Compound  Symmetry  System  Functional  Result  lab value
Th4Si3Cl2  P-3m1, No. 164  -  r²SCAN+rVV10  density 7.15 g/cm³; cohesive energy 5.97 eV/atom; states at Fermi level 0.547 per eV per atom  -
AlCd2LiS4  P-42m, No. 111  -  HSEsol  volume 21.8 Å³ per atom  -
SbSiI6Cl  P-3, No. 147  -  r²SCAN+rVV10  net magnetic moment 0.00 μB per atom  -
Zr2NF2  P-3m1, No. 164  -  r²SCAN+rVV10  volume 12.7 Å³ per atom  -
InMn2O4  R3m, No. 160  -  r²SCAN+U  density 5.61 g/cm³; energy above competing phases 26 meV/atom  -
Mg(OH)Cl (magnesium hydroxide chloride)  P2_1/m, No. 11  -  vdW-DF3-opt2  formation energy -1.99 eV per atom  Mg(OH)Cl (phase not stated): formation enthalpy -191.3 kcal/mol, or -2.074 eV/atom (298 K)
AlNaCs2P2  Ibam, No. 72  -  r²SCAN  net magnetic moment 0.00 μB per atom  -
HfCuNaS3  Cmcm, No. 63  -  r²SCAN  formation energy -1.41 eV per atom  -
SrBiO3  Pnma  -  r²SCAN  volume 15.5 Å³ per atom  SrBiO3 (P21/c): volume 15.38 Å³/atom (diffraction)
VO(AsO4) (vanadyl arsenate)  P4/n, No. 85  element: Li  r²SCAN+U  mean voltage of filling it with Li 3.60 V; capacity on filling it with Li 126 mAh/g  -
CrAlPr2O6  R-3, No. 148  -  r²SCAN  density 6.79 g/cm³; energy above competing phases 7 meV/atom  -
Pb5Bi2O8  P1  -  r²SCAN+rVV10  density 9.13 g/cm³; cohesive energy 4.13 eV/atom  -
LiNa5Si2O7  P1, No. 1  -  HSE06  theoretical least direct gap 5.04 eV  -
LiBF4  Cc  -  r²SCAN  bulk modulus 5 GPa  -
Rb3As7  P-1, No. 2  -  HSE06  theoretical least direct gap 2.08 eV  -
Tl3AlF6  I4/mmm  -  DD-r²SCANH with spin-orbit coupling  excess of the least direct gap over the band gap by DD-r2SCANH 0.54 eV  -
CoZrF6 (cobalt zirconium hexafluoride)  P-1, No. 2  -  r²SCAN+U  formation energy -3.40 eV per atom  -
CrK2F4  I4/mmm, No. 139  -  HSE06  theoretical least direct gap 3.20 eV  -
Y2PtTl  P4/mmm  -  r²SCAN  density 9.90 g/cm³; energy above competing phases 46 meV/atom; cohesive energy 4.88 eV/atom; states at Fermi level 0.51 per eV per atom  -
CaTlF3  Pm-3m, No. 221  -  DD-r²SCANH with spin-orbit coupling  theoretical band gap 7.41 eV  -
Fe2HgSe4  Pc, No. 7  -  r²SCAN+rVV10  net magnetic moment 0.00 μB per atom  -
BOF (boron fluoride oxide)  I4_1, No. 80  -  r²SCAN0  volume 14.6 Å³ per atom  -
LuMnRu2  Fm-3m  -  r²SCAN  net magnetic moment 0.00 μB per atom  -
LaMgBeH7  P212121  -  r²SCAN  formation energy -0.35 eV per atom  -
RbO3 (rubidium ozonide)  P2_1/c, No. 14  -  r²SCAN  density 3.13 g/cm³; energy above competing phases 41 meV/atom; cohesive energy 2.98 eV/atom  -
Li5Te2Br  R3m, No. 160  -  HSEsol  net magnetic moment 0.00 μB per atom  -
Na3ZnO(PO4)  Pna21  -  HSE06  theoretical band gap 4.57 eV  -
Ag2La2Ti3O10  I4/mmm  -  GGA-PBE  net magnetic moment 0.00 μB per atom  -
GdVO3  Pnma  -  r²SCAN+U  theoretical least direct gap 0.98 eV  -
LaTh2PS4  P21/c  -  r²SCAN+rVV10  formation energy -2.25 eV per atom  -
ScLaBaO4  Cmc2_1, No. 36  -  GGA-PBE  theoretical least direct gap 3.70 eV  -
Pt2IrBa2B2  C2/m, No. 12  -  r²SCAN  density 11.35 g/cm³; cohesive energy 5.57 eV/atom; states at Fermi level 0.40 per eV per atom  -